crystal, space group, system, theory, remark, cell volume per atom [Å3/atom], observed
Nb2S5, "I4/mmm, tetragonal", -, GGA-PBE, -, 35, -
ThCr2Si2-type ScCo2Si2, -, -, GGA-PBEsol, -, 13, -
Fe2ZrWO8, "Amm2, orthorhombic", -, PET-OMat-S (machine-learned potential), not the ground state, 14, -
Ta3NbGe4, "Pmmm, orthorhombic", -, GGA-PBEsol, -, 18, -
Sm2FeGe3, P6/mmm, -, GGA-PBE, -, 21, -
Sr2ScNbO6, "P4/mmm, tetragonal", -, MACE-MPA-0 (machine-learned potential), -, 14, -
SmNiFeSn2, "I-4m2, tetragonal", pressure: 2 GPa, GGA-PBEsol, -, 20, -
RuCo2PtSi8, "R3m, rhombohedral", -3% biaxial strain parallel to (0001), GGA-PBE, -, 14, -
BaAlGeH, P3m1, -2.25% uniaxial strain along [0001], DFT-LDA, -, 20, "unstrained BaAlGeH (P3m1): volume = 21.32 Å³/atom (300 K, diffraction)"
Ag2PdH2, I4/mmm, -, GGA-PBEsol, -, 11, -
Na6InAuS4, "R-3, rhombohedral", -, GGA-PBE, -, 26, -
iridium oxide, "P42/mnm, tetragonal", +2% uniaxial deformation along [001], PET-OMAD-S (machine-learned potential), -, 11, unstrained IrO2 (P42/mnm): volume = 10.68 Å³/atom (diffraction)
InGaAsSb, "P3m1, trigonal", -, PET-OMat-S (machine-learned potential), -, 30, -
tin dioxide, "P3221, trigonal", -, GGA-PBE, -, 18, SnO2 (P42/mnm): volume = 11.91 Å³/atom (diffraction)
FePt2Ni5, P4/mmm, -, PET-OMat-S (machine-learned potential), -, 12, -
ScLuAl2O6, "P21/c, monoclinic", -, r²SCAN, -, 11, -
Ir2Co5Ni, C2/m, +1.6% uniaxial strain along [100], GGA-PBEsol, -, 12, -
cubic perovskite PbMoO3, -, -, GGA-PBEsol, -, 13, -
PtPdSn8, "C222, orthorhombic", -1% uniaxial deformation along [100], GGA-PBEsol, -, 23, -
beta-quartz germanium dioxide, "P6222, hexagonal", -, PET-MAD-S 1.6 (machine-learned potential), -, 16, GeO2 (P42/mnm): volume = 9.23 Å³/atom (diffraction)
SnSi5C6, "P3m1, trigonal", +2.4% biaxial strain parallel to (0001), MACE-MPA-0 (machine-learned potential), -, 12, -
WTiRu2O8, "P2/m, monoclinic", +0.75% uniaxial deformation along [001], r²SCAN, -, 11, -
Cu3Au-type InPt3, -, -, MACE-MPA-0 (machine-learned potential), -, 17, volume = 15.86 Å³/atom (diffraction)
Sn3SiSe8, "C2/m, monoclinic", -, DFT-LDA, -, 25, -